Simulation summary

| Compound | Symmetry | System | Theory | Remark | Atomic volume [Å3/atom] | measured |
|---|---|---|---|---|---|---|
| tetragonal AlCa$_{3}$N$_{3}$ | P4/mmm, tetragonal | - | PET-OMAD-S (machine-learned potential) | - | 15.8 | - |
| trigonal CrZr$_{2}$N | P-3m1, trigonal | - | PET-OMat-S (machine-learned potential) | - | 16.2 | - |
| Si-III | - | +0.5% biaxial strain in the (111) plane | DFT-LDA | - | 17.9 | unstrained Si (Ia-3): volume 18.26 Å³/atom (diffraction) |
| monoclinic ZnHgSeS | Cc, monoclinic | +1.2% uniaxial strain along [010] | MACE-MPA-0 (machine-learned potential) | - | 25.2 | - |
| trigonal Sn$_{2}$K$_{2}$PSb | P3m1, trigonal | - | DFT (PBEsol) | - | 32.2 | - |
| InGa2AlAs4 | Amm2 | - | MACE-MPA-0 (machine-learned potential) | - | 25.1 | - |
| CaO | Pm-3m | - | DFT (PBEsol) | - | 12.0 | CaO (Fm-3m): volume 13.92 Å³/atom (300 K, diffraction) |
| monoclinic Zn$_{2}$MgSe$_{2}$Te | Cm, monoclinic | - | DFT (PBEsol) | - | 25.5 | - |
| tetragonal MoP | I4$_{1}$md, tetragonal | - | TPSS | - | 14.5 | MoP (P-6m2): volume 14.35 Å³/atom (diffraction) |
| InAl3As4 | I-42m | - | HSE06 hybrid DFT | doubtful: two programs disagree under PBEsol | 24.2 | - |
| monoclinic Zn$_{4}$SnTe$_{2}$Se$_{3}$ | Cm, monoclinic | - | rev-vdW-DF2 | - | 27.9 | - |
| MgZn2O3 | Cmc21 | - | PET-OMat-S (machine-learned potential) | - | 12.3 | - |
| monoclinic NbCrSr$_{2}$O$_{6}$ | C2/m, monoclinic | at 4 GPa | MACE-MPA-0 (machine-learned potential) | not the ground state | 12.6 | - |
| Ba2PdGe | Amm2 | - | DFT (PBEsol) | - | 30.9 | - |
| hexagonal Cd$_{5}$Pt | P-6m2, hexagonal | - | PET-OMat-S (machine-learned potential) | - | 20.9 | - |
| tetragonal SnPt$_{2}$Rh | P4/mmm, tetragonal | -2.4% uniaxial strain along [110] | r2SCAN meta-GGA | - | 15.7 | - |
| monoclinic BiSeBr | P2$_{1}$/m, monoclinic | - | vdW-DF3-opt2 | - | 31.6 | - |
| orthorhombic Co$_{2}$ZnMg$_{2}$O$_{5}$ | Imm2, orthorhombic | - | HISS | - | 11.8 | - |
| orthorhombic CuNiRuTa | Pmmm, orthorhombic | - | DFT (PBEsol) | - | 13.0 | - |
| orthorhombic Au$_{2}$Y$_{3}$ | Cmmm, orthorhombic | - | HSE06 hybrid DFT | - | 26.8 | Au2Y3 (P4/mbm): volume 25.38 Å³/atom (293 K, diffraction) |
| orthorhombic Sn$_{4}$Rh$_{4}$CaSr | Cmmm, orthorhombic | -1.5% uniaxial strain along [001] | DFT (PBEsol) | - | 21.5 | - |
| monoclinic NbP$_{2}$ | C2/m, monoclinic | - | PET-OMat-S (machine-learned potential) | - | 16.3 | - |
| cubic K$_{2}$CsAs | Fm-3m, cubic | - | DFT (PBEsol) | - | 34.5 | - |
| tetragonal CuSrBaO$_{2}$Se | I4/mmm, tetragonal | - | OFR2 | - | 18.5 | - |